Computed values

Measurements on Lu2Si2O7 (C2/m) find a thermal conductivity of 4.4 W/(m K) (295 K). lutetium disilicate (C2/m, monoclinic) (at 300 K) was studied in DFT-r2SCAN, where its lattice heat conductivity equals 9.1 W m⁻¹ K⁻¹, its lattice thermal conductivity without isotope scattering equals 9.2 W m⁻¹ K⁻¹, its κ_lat (grain size 100 nm) equals 5.2 W m⁻¹ K⁻¹, its lattice heat diffusivity equals 4.0 mm²/s, its volumetric specific heat at constant volume equals 2.26 MJ/(m³ K) and its heat-capacity-weighted anharmonic linewidth-to-frequency ratio in percent equals 1.6.